First-principles data

Task: estimate the r2SCAN result for Mg2TeO5 (C2/c).
Answer: calculated energy gap 3.3 eV

Task: estimate the r2SCAN result for Mg2HgSe3 (Cc).
Answer: phonon mean-free-path at a normalised accumulated thermal conductivity of 0.5 at 300 K (Peierls–Boltzmann equation, r²SCAN) 52.9 nm, average LTC at 300 K excluding isotope scattering, from r2SCAN Boltzmann transport calculations 1.37 W/mK and relative weight of four-phonon processes in the scattering of heat-conducting phonons at 300 K (r2SCAN Boltzmann transport) 23.4 %

Q: What does time-dependent r2SCAN give for Li2La2Si3 (Cmcm)?
A: The energy loss at the strongest EEL peak by time-dependent density functional theory is 14.3 eV.

Q: What does r2SCAN+rVV10 give for Mo2SeS3 (P3m1)?
A: The volumetric mass density is 5.44 g cm⁻³, the energy relative to competing phases is 7 meV atom⁻¹ and the crystal binding energy relative to isolated atoms is 4.91 eV atom⁻¹.

Q: What does HSE06 give for NdZnAsO (P4/nmm)?
A: The mean atomic volume is 19 Å³/atom.

Q: What does Eliashberg theory (on r2SCAN's linear response, with PBEsol's spin-orbit correction) give for Ta5B6 (Cmmm)?
A: The r2SCAN electronic specific heat coefficient γ, including any spin-orbit correction is 8.20 mJ/(mol K²), the superconducting transition temperature from anisotropic Eliashberg theory in r2SCAN, including any correction for spin-orbit coupling is 0.2 K, the electron-phonon coupling strength is 0.35, the isotropic Eliashberg Tc is 0.0 K, the λ × mean-squared phonon energy from r2SCAN (SOC correction included, if any) is 680 meV² and the Allen-Dynes logarithmic average frequency ωln (r2SCAN, any SOC correction included) is 29.9 meV.

Task: estimate the r2SCAN result for antiperovskite Nd3PbN.
Answer: incompressibility 82 GPa

Q: What does r2SCAN+rVV10 give for Nd2O2(O2) (C2/m)?
A: The mean atomic volume is 14 Å³/atom.

Task: estimate the r2SCANh result for Mg3MnTe4 (P-3m1).
Answer: formation energy -1.0 eV atom⁻¹

Task: estimate the r2SCAN result for InSn4Bi(3 1 0) surface (C2/m).
Answer: surface formation energy 0.2 J m-2

Task: estimate the r2SCAN result for TiCrAs2(0 0 1) surface (Pmma).
Answer: surface formation energy 1.1 J m-2

Task: estimate the r2SCAN result for YIn3N4(1 0 -1) surface (Cm).
Answer: surface formation energy 1.4 J m-2

Q: What does r2SCAN+rVV10 give for Mg3CdS4 (Pmn21)?
A: The net magnetic moment μ is 0.0 μB per atom.

Q: What does full matrix elements in PBEsol, on HSE06's bands give for MgBeTe2 (I-42d)?
A: The electron mobility μe (full matrix elements) is 240 cm²/Vs.

Task: estimate the strained cells' stresses (r2SCAN) result for Ba4In6O13 (Iba2).
Answer: longitudinal modulus used as AMSET input 181 GPa

Task: estimate the HSE06 result for Fe2Ti2O7 (C2/m).
Answer: maximum local magnetic moment 3.98 Bohr magnetons, saturation magnetic polarisation Js 0.00 T and energy advantage of parallel spin alignment over the best alternative arrangement -42 meV per magnetic atom

Task: estimate the the bands' velocities (r2SCAN, with PBEsol's spin-orbit correction) result for α-WC.
Answer: ħω_p (r2SCAN, incl. any SOC correction) 2.87 eV

Q: What does r2SCAN give for β-Si3N4(10-10) surface (P6_3/m) (remark: may be polar)?
A: The surface formation energy is 2.6 J m-2.
When Si3N4 (phase not stated) is measured, the mean surface energy is 1.8 J/m² (powder, clean, not oxidised).

Q: What does r2SCAN give for TaNbC2 (C2/m)?
A: The net magnetic moment μ is 0.0 μB per atom.

Q: What does r2SCAN+D4 give for Bi8S3 (R-3m)?
A: The mean atomic volume is 31 Å³/atom.

Q: What does Boltzmann equation in r2SCAN, with Al's mass set to 80 give for Sm2AlS (Cmcm) (temperature: 300, mass of: Al, mass: 80.0) (remark: without scattering by electrons; metallic, and in good metals electrons carry most of the heat; the lattice part leaves out scattering by electrons, so may be too high)?
A: The b-direction κph at 300 K from the Peierls–Boltzmann equation at the r²SCAN level, with one element assigned a different atomic mass is 3.47 W/mK and the lattice thermal conductivity along the c axis at 300 K (BTE, r2SCAN, one element's mass modified) is 7.09 W/mK.

Q: What does r2SCAN give for Pd2InAl(1 0 3) surface (P4/mmm)?
A: The surface formation energy is 1.2 J m-2.

Task: estimate the G0W0@HSE06 result for orthorhombic Ca2Si (start: HSE06).
Answer: minimum direct G0W0 band gap (HSE06 starting point) 0.79 eV and Eg^dir − Eg (HSE06+G0W0) 0.00 eV
As measured, Ca2Si (Pnma) has a band gap of 0.9 eV (298 K, from conductivity slope or optical absorption edge, not stated which).

Q: What does derived from first-order quasi-harmonic phonons in HSE06 (with r2SCAN's k-mesh correction) give for α-PbO2-type MgF2?
A: The thermal expansion mismatch (HSE06 mean αL at 300 K vs. 17 × 10⁻⁶/K) is 4.96 ppm/K.

Task: estimate the r2SCAN result for YOsB2(2 1 0) surface (Pnma).
Answer: vacuum work function 3.9 eV

Task: estimate the r2SCAN result for CaZr4N5 (I4/m).
Answer: shear elastic modulus 162 GPa and elastic modulus 395 GPa

Q: What does r2SCANh give for Zn3BeS4 (I-42m) (remark: without LO-TO splitting)?
A: The highest Γ-point phonon frequency is 517 cm^-1.

Task: estimate the r2SCAN result for pyrochlore Y2Mn2O7.
Answer: mean atomic volume 11 Å³/atom
Experiment gives it a volume of 11.06 Å³/atom (298 K, diffraction).

Task: estimate the r2SCAN+U result for Cu2NiO3 (Pmmn) (temperature: 300, grain: 1).
Answer: four-phonon contribution to the total scattering rate of heat-carrying phonons at 300 K (BTE, r2SCAN+U) 6.7 % and phonon mean free path at 50% cumulative lattice thermal conductivity at 300 K (BTE, r2SCAN+U) 112.2 nm

Task: estimate the r2SCAN result for HfRh(2 2 1) surface (Pm-3m).
Answer: surface formation energy 1.8 J m-2

Q: What does HSE06+D3 give for Er2SiBr2 (P-3m1)?
A: The mean atomic volume is 27 Å³/atom.

Q: What does ensemble Monte Carlo (on r2SCAN's valleys corrected by HSE06) give for BaHfN2 (P4/nmm)?
A: The electron ⟨v⟩ over the first 50 nm travelled at F = 100 kV/cm is 1.14 10⁷ cm/s and the electron vd (100 kV/cm) is 1.19 10⁷ cm/s.